First-principles data

## Cd5STe4 (I4/m, tetragonal)
r2SCAN meta-GGA results
density of electronic states g(E) within roughly 0.4 eV on either side of the Fermi level: 0.315 states/eV per atom

## NaFeP(101) slab (P4/nmm, tetragonal), 16.4 Å film
DFT (PBEsol) results
total magnetic moment per atom: 0.09 Bohr magnetons per atom

## Fe2PVO7, (010) film, about 8 Å thick ({11-20} on the underlying hexagonal axes), with Se for the outermost O
HISS results
largest single-site spin moment (m_max): 3.487 μB

## Ir3Si (I4/mcm), Ga substituting for Ir (13-fold site), 1 in 24
r2SCAN meta-GGA results
density of electronic states g(E) within roughly 0.4 eV on either side of the Fermi level: 0.500 states/eV per atom

## BeZn3Se4 (P-43m, cubic)
r2SCAN meta-GGA results
volume: 21.3 Å³ per atom

## SrTe2 (Pnma)
HSE06 hybrid DFT results
a-axis length: 8.069 Å
b: 4.414 Å
c: 11.20 Å

## Li2ZnSiS2Te2 (C2, monoclinic)
r2SCAN meta-GGA results
volume: 23.4 Å³ per atom

## RuCu2Al6(10-10) slab (P-3m1, trigonal), 10.5 Å film
optB88-vdW results
WF: 4.48 eV

## SrPtAl2Si(100) slab (I4mm, tetragonal), 6.3 Å film
SCAN+rVV10 results
remark: doubtful
density of electronic states g(E) within roughly 0.2 eV on either side of the Fermi level: 0.483 states/eV per atom

## Ta2NbMo8 (C2/m, monoclinic)
r²SCAN+SOC results
remark: doubtful: it includes the strain energy of another functional's geometry
formation enthalpy: -0.11 eV per atom

## NiAgAl3 (P3m1), neutral Ag-on-Ni antisite, 45-atom cell
optB88-vdW results
density of electronic states g(E) within roughly 0.4 eV on either side of the Fermi level: 0.231 states/eV per atom

## Au2CuSn3 (P312, trigonal), neutral Cu-on-Au antisite defect (Cu_Au) (next to 2 Cu and 6 Sn), 36-atom cell, from the pure elements
SCAN+rVV10 results
remark: doubtful: it includes the strain energy of another functional's geometry
E_form: 0.59 eV

## TaSn2(0001) slab (P6_222, hexagonal), 4.9 Å film
r²SCAN+SOC results
WF: 4.20 eV

## KCuSe(11-20) slab (P6_3/mmc, hexagonal), 6.2 Å film
HSE12s results
theoretical E_g^dir: 2.692 eV

## In3Ga3SSe5 (Cm), sheet, 2 layers
r²SCAN+D3(BJ) results
theoretical E_g^dir: 1.694 eV

## Hf3Zr3NiSb2 (P31m, trigonal), neutral Sb vacancy (V_Sb), 27-atom cell
r²SCAN+SOC results
density of electronic states g(E) within roughly 0.4 eV on either side of the Fermi level: 0.833 states/eV per atom

## Sr3Ga3Ge2TaO14 (P321, trigonal), neutral Sr vacancy (V_Sr), 46-atom cell, from the pure elements
HSE06 hybrid DFT results
remark: doubtful: it includes the strain energy of another functional's geometry
E_form: 11.37 eV

## Sc2CrF8 (C2/m, monoclinic)
r²SCAN+rVV10 results
volume: 12.5 Å³ per atom

## TiCo2Al2 (I4/mmm, tetragonal), Sn substituting for Al (Sn_Al), 1 in 10
DFT (PBEsol) results
a-axis length: 2.773 Å
c: 17.22 Å
⟨d⟩ from the doped site to its 13 NNs: 2.778 Å
relative change in volume per atom: 1.969 %

## Pt5Se8Te2 (P-3m1)
HSE06+D3(BJ) results
density of electronic states g(E) within roughly 0.4 eV on either side of the Fermi level: 0.229 states/eV per atom

## Ti5MoC4Si2 (P3m1, trigonal), neutral Si vacancy (V_Si) (next to 6 Ti), 48-atom cell
HSE06 hybrid DFT results
density of electronic states g(E) within roughly 0.4 eV on either side of the Fermi level: 0.287 states/eV per atom

## spinel magnesium orthogermanate
DFT (PBEsol) results
average high-frequency dielectric constant: 3.380
n_∞ (orientational average): 1.839
signed birefringence (n_ε − n_ω): 0.000
observed: refractive index = 1.769 (powder, at 589 nm, grain immersion in white light)

## NiAl2O4 (Imma)
MS1 results
largest single-site spin moment (m_max): 1.668 μB

## AgCu4Al3 (P3m1, trigonal)
DFT (PBEsol) results
density of electronic states g(E) within roughly 0.2 eV on either side of the Fermi level: 0.288 states/eV per atom

## HfFe2Ge(110) slab (Fm-3m, cubic), 16.7 Å film
DFT (PBEsol) results
remark: doubtful
largest single-site spin moment (m_max): 0.605 μB

## IrPdSi (F-43m, cubic), neutral H interstitial defect (H_i), 48-atom cell, from the pure elements
HSE06 hybrid DFT results
remark: doubtful: it includes the strain energy of another functional's geometry
E_form: 0.42 eV

## Pd3In (Fmmm)
DFT (PBEsol) results
volume: 15.7 Å³ per atom

## red lead (Pb3O4) (Pbam, orthorhombic), Tl substituting for Pb (Tl_Pb) (site 1 of 2), 16.7% Tl
DFT (PBEsol) results
remark: doubtful
net spin magnetisation per cell: 0.132 μB
largest single-site spin moment (m_max): 0.012 μB

## FrK2F3 (P-3m1), Cs substituting for Fr, 1 in 9
PBEsol0 results
theoretical widest band gap in the vicinity of the Fermi level: 7.899 eV
theoretical ε(lowest unoccupied) − ε(highest occupied): 7.899 eV

## W5Mo4(100) slab (C2/m, monoclinic), 14.1 Å film
r2SCAN meta-GGA results
density of electronic states g(E) within roughly 0.2 eV on either side of the Fermi level: 0.800 states/eV per atom

## BaCaMg (C2/m), Zr substituting for Ca, 1 in 12
HSE06 hybrid DFT results
density of electronic states g(E) within roughly 0.4 eV on either side of the Fermi level: 1.039 states/eV per atom

## V2Rh2In (I4/mmm, tetragonal)
OFR2 results
remark: doubtful: the average over energy may be far from the value at the Fermi level itself, and can even change the other way
density of electronic states g(E) within roughly 0.4 eV on either side of the Fermi level: 0.789 states/eV per atom